First-principles data

According to GGA-PBEsol, cubic SrSnO3 [Pm-3m] (at 2.5 GPa) has a mean electron effective mass of 0.21 m_e.
At the HSE level, a free-standing 2D crystal of GeSnSe4 (at the lattice parameters of HfSnSe4) shows a computed smallest direct gap of 1.165 eV.
In the lab, HgTe (F-43m) shows a shear modulus of 14.7 GPa and a Young's modulus of 39.4 GPa (290 K, Hill average from single-crystal stiffnesses). At the r²SCAN level, wurtzite mercury telluride shows a shear modulus (Hill average) of 13.37 GPa, a Young's modulus (Hill average) of 36.06 GPa, an elastic constant C11 of 58.48 GPa, an elastic constant C12 of 33.73 GPa, an elastic constant C13 of 25.40 GPa and an elastic constant C33 of 70.81 GPa.
In experiments on HfN (Fm-3m), the plasma energy is 7.3 eV (film, 295 K, Drude-Lorentz fit to published optical spectra). At the GGA-PBEsol level, rock-salt HfN [Fm-3m] shows a density of states within about 0.2 eV of the Fermi level of 0.311 states/eV per atom, a mean Fermi velocity of 10.77 10⁵ m/s, a Drude plasma energy (mean over directions) of 9.128 eV and a resistivity times mean free path, ρλ (mean over directions) of 6.633 10⁻¹⁶ Ω m².
In the lab, unstrained KNbO3 (Amm2) shows a refractive index of 2.33 (at 633 nm) and a size of the birefringence of 0.1478 (single crystal). In the lab, unstrained KNbO3 (Pm-3m) shows an electronic permittivity of 4.69. According to GGA-PBEsol, KNbO3 [Pm-3m] (+1.2% uniaxial strain along [111]) has a lowest optical phonon at the zone centre (negative if imaginary) of -199.6 cm⁻¹, a mean electronic relative permittivity of 6.501, a long-wavelength refractive index (mean over directions) of 2.550 and a birefringence (extraordinary less ordinary index) of 0.008.
According to PET-OMat-S (machine-learned potential), Ga5AlP6 [C222] has a volume of 21 Å³/atom.
According to GW (G₀W₀@PBE), α-selenium monobromide (at a pressure of 4 GPa) has a computed band gap of 1.3 eV.
At the AM05 level, Cd4SeTe3 [No. 8] shows an energy relative to the Pm structure of 0.74 meV/atom.
According to PET-OMat-S (machine-learned potential), InPb [No. 221] has a volume of 30 Å³/atom.
According to PET-MAD-S 1.6 (machine-learned potential), Ta3NbO10 [No. 38] (at a pressure of 3 GPa) (remark: without LO-TO splitting) has a highest zone-center phonon frequency of 1022 cm-1.
At the HSE level, Ba2SnTiO6 [No. 225] shows a computed band gap of 4.2 eV.
According to MS2, LaH2F [No. 191] (uniaxial strain ε = +1% along [11-20]) has an energy relative to the unstrained cell of 0.495 meV/atom and a uniaxial stress, positive in tension of 1.032 GPa.